Calculated properties

In the lab, PdGa (P213) shows a volume of 14.68 Å³/atom (295 K, diffraction). Calculations on B20 PdGa with vdW-DF3-opt2 yield an atomic volume of 14.9 Å³ per atom.